First-principles data

We ran PBE+D3(BJ) on the Bi_{Se} defect (next to 3 Ta) in hexagonal Se4TaW (space group P-6m2) (6.25% Bi substitution) and found that its lattice constant a is 3.326 Å, its lattice constant c is 13.11 Å, its mean distance from the doped site to its 3 nearest neighbours is 3.002 Å and its change in volume per atom is 2.209 %.

When the Sb_{S} defect in rhombohedral MgPbSSe (space group R3m) (substitution level 1/7) is calculated with DFT-PBE, the lattice constant a is 4.075 Å, the lattice constant c is 20.33 Å, the mean distance from the doped site to its 3 nearest neighbours is 2.916 Å and the change in volume per atom is 2.121 %.

When monoclinic ordered CoNiSi0.5Ge0.5 (space group Pm) is calculated with DFT-PBE, the lattice constant a is 5.063 Å, the lattice constant b is 3.750 Å, the lattice constant c is 7.154 Å and the β of the conventional cell is 90.33 °.

When Cd substituting for Li (9-fold site) in hexagonal Li3P (space group P63/mmc) (under +2% of biaxial strain in the (0001) plane, 1 in 54) is calculated with DFT-PBEsol, the lattice constant a is 4.314 Å, the lattice constant c is 7.498 Å, the mean distance from the doped site to its 9 nearest neighbours is 2.787 Å and the change in volume per atom is 0.021 %.

We ran DFT (r2SCAN) on orthorhombic NiSi (space group Pmmn) and found that its lattice constant a is 2.991 Å, its lattice constant b is 3.252 Å, its lattice constant c is 4.662 Å, its density is 6.356 g/cm³, its mean distance to the nearest neighbour is 2.330 Å and its shortest distance between two atoms is 2.330 Å. When it is measured, a = 3.027 Å (powder XRD, on the paper's own axes). When NiSi (Pnma) is measured, the density is 5.92 g/cm³.

When the Se_{P} defect in orthorhombic ordered In0.5Al0.5P0.5As0.5 (space group Pmm2) (substitution level 1/8) is calculated with DFT-PBEsol, the lattice constant a is 4.079 Å, the lattice constant b is 4.098 Å, the lattice constant c is 5.815 Å, the mean distance from the doped site to its 4 nearest neighbours is 2.639 Å and the change in volume per atom is 1.337 %.

We ran DFT-PBEsol on the In_{Hg} defect in rhombohedral ordered Hg0.5Mg0.5Se0.5Te0.5 (space group R3m) (14.3% In substitution) and found that its lattice constant a is 4.421 Å, its lattice constant c is 21.73 Å, its mean distance from the doped site to its 4 nearest neighbours is 2.760 Å and its change in volume per atom is 0.595 %.

When orthorhombic Al2CoCu (space group Pmn21) is calculated with DFT-PBEsol, the lattice constant a is 4.136 Å, the lattice constant b is 4.725 Å, the lattice constant c is 5.029 Å, the density is 5.963 g/cm³, the mean distance to the nearest neighbour is 2.465 Å and the shortest distance between two atoms is 2.454 Å.